First-principles data

Li5PS4Cl2 [Amm2], biaxially strained by +0.5% in the (001) plane by r²SCAN (remark: doubtful) -> lattice parameter c 5.920 angstrom
Cu2NbN2Br [P-6m2], biaxially strained by +4.5% in the (10-10) plane by LDA -> lattice parameter c 9.548 angstrom, calculated density 6.841 g/cm³, mean distance to the closest neighbouring atom 2.113 angstrom, shortest Br–neighbor distance in the first coordination shell 2.517 angstrom, distance from bromine to the furthest atom in its first coordination sphere 2.517 angstrom, strain along the (10-10) plane normal -2.842 %
Mg2TiSiO6 [R3], +0.8% biaxial strain in the (10-10) plane by r²SCAN -> lattice parameter c 13.66 angstrom, calculated density 3.833 g/cm³, mean distance to the closest neighbouring atom 1.858 angstrom, shortest Mg–neighbor distance in the first coordination shell 2.021 angstrom, distance from magnesium to the furthest atom in its first coordination sphere 2.179 angstrom, strain along the (10-10) plane normal -0.499 %
CeRhCd2In3 [P-4m2], biaxially strained by +2% in the (100) plane by PBEsol -> lattice parameter c 7.585 angstrom, calculated density 8.360 g/cm³, mean distance to the closest neighbouring atom 2.867 angstrom, shortest Rh–neighbor distance in the first coordination shell 2.689 angstrom, distance from rhodium to the furthest atom in its first coordination sphere 2.796 angstrom, strain along the (100) plane normal -1.432 %
CsHg4As3 [P4/mmm] by r²SCAN (remark: doubtful) -> lattice parameter c 10.22 angstrom
Al6PAs3Sb2 [P3m1], biaxially strained by +1.6% in the (10-10) plane by PBE -> lattice parameter c 20.77 angstrom, calculated density 3.555 g/cm³, mean distance to the closest neighbouring atom 2.515 angstrom, shortest Al–neighbor distance in the first coordination shell 2.420 angstrom, distance from aluminum to the furthest atom in its first coordination sphere 2.725 angstrom, strain along the (10-10) plane normal -0.941 %
KYF4 [R-3m], -2.4% uniaxial strain along [11-20] by PBEsol -> lattice parameter c 20.86 angstrom, calculated density 3.637 g/cm³, mean distance to the closest neighbouring atom 2.277 angstrom, shortest Y–neighbor distance in the first coordination shell 2.141 angstrom, distance from yttrium to the furthest atom in its first coordination sphere 2.362 angstrom, mean strain normal to the load axis 0.770 %; vs experimental value: unstrained KYF4 (trigonal, P31): density 3.49 g/cm³ (300 K)
rhombohedral AgBiSe2 [R-3m], -1.2% biaxial strain in the (11-20) plane by PBE -> lattice parameter c 19.62 angstrom, calculated density 7.898 g/cm³, mean distance to the closest neighbouring atom 2.866 angstrom, shortest Bi–neighbor distance in the first coordination shell 2.970 angstrom, distance from bismuth to the furthest atom in its first coordination sphere 2.983 angstrom, strain along the (11-20) plane normal 1.212 %; vs experimental value: unstrained AgBiSe2 (P-3m1): density 7.95 g/cm³ (300 K, X-ray density); unstrained AgBiSe2 (R-3m): a = 4.165, c = 19.793 Å (diffraction)